Simulation summary

ReWO<sub>6</sub> [P4/mmm, no. 123], (001) in-plane biaxial strain of -0.75% by GGA-PBE → cell volume per atom 14 Å3/atom
GaSc<sub>3</sub>YN<sub>5</sub> [Cm, no. 8] by GGA-PBE → cell volume per atom 12 Å3/atom
rock-salt rubidium chloride by PBE+D3(BJ) → cell volume per atom 36 Å3/atom [measured: volume = 35.60 Å³/atom (diffraction)]
TaW2Mo [C2/m], C2/m order with 67% unlike pairs by GGA-PBEsol → cell volume per atom 16 Å3/atom
Ni<sub>4</sub>ZrSrSi<sub>4</sub> [P4mm, no. 99] by SevenNet-l3i5 (machine-learned potential) → cell volume per atom 15 Å3/atom
ordered Ga<sub>0.5</sub>Al<sub>0.5</sub>P [P-4m2, no. 115] by DFT-LDA → cell volume per atom 20 Å3/atom
GeSi<sub>2</sub>C<sub>2</sub>Sn [Imm2, no. 44], at 3 GPa by PET-OMAD-S (machine-learned potential) → cell volume per atom 15 Å3/atom
ordered Ge<sub>0.125</sub>Si<sub>0.875</sub> [Amm2, no. 38] by PET-OMat-S (machine-learned potential) → cell volume per atom 21 Å3/atom
SbGa<sub>2</sub>P<sub>2</sub>As [Imm2, no. 44] by PET-OMAD-S (machine-learned potential) → cell volume per atom 22 Å3/atom
Pt<sub>4</sub>S<sub>3</sub>Se<sub>4</sub>Te [Pm, no. 6], (001) in-plane biaxial strain of +2% by rev-vdW-DF2 → cell volume per atom 22 Å3/atom
In7AlP7As [Pm] by MACE-MPA-0 (machine-learned potential) → cell volume per atom 26 Å3/atom
NbScBa<sub>2</sub>Se<sub>6</sub> [Fm-3m, no. 225] by r²SCAN → cell volume per atom 28 Å3/atom
As<sub>2</sub>Pb<sub>2</sub>O<sub>7</sub> [Fd-3m, no. 227] by GGA-PBE → cell volume per atom 13 Å3/atom
ZrSiC2 [P3m1] by GGA-PBEsol → cell volume per atom 13 Å3/atom
Cd5SeTe4 [I4/mmm] by rev-vdW-DF2 → cell volume per atom 28 Å3/atom
rutile niobium(IV) oxide, at 2 GPa by r²SCAN → cell volume per atom 12 Å3/atom [measured: NbO2 (I41/a) at ambient pressure: volume = 11.71 Å³/atom (diffraction)]
ordered Mg<sub>0.25</sub>Zn<sub>0.75</sub>O [P3m1, no. 156], (0001) in-plane biaxial strain of -1.2% by rigid-ion Morse (force field) → cell volume per atom 12 Å3/atom
VPd3 [I4/mmm] by GGA-PBE → cell volume per atom 15 Å3/atom
Al<sub>2</sub>GaInO<sub>6</sub> [Cm, no. 8] by MACE-MPA-0 (machine-learned potential) → cell volume per atom 12 Å3/atom
elemental iron (Fe) [Fm-3m, no. 225] by rVV10 (remark: doubtful) → cell volume per atom 10 Å3/atom [measured: Fe (Im-3m): volume = 11.64 Å³/atom (10 K, diffraction)]
KMgLaN2 [P-4m2], at 3 GPa by GGA-PBE → cell volume per atom 23 Å3/atom
hafnium(II) oxide (HfO) [Fm-3m, no. 225] by GGA-PBEsol → cell volume per atom 11 Å3/atom
Ga<sub>3</sub>PAs<sub>2</sub> [Imm2, no. 44] by GGA-PBEsol → cell volume per atom 22 Å3/atom
magnesium tin nitride (MgSnN<sub>2</sub>) [P3m1, no. 156] by rev-vdW-DF2 → cell volume per atom 14 Å3/atom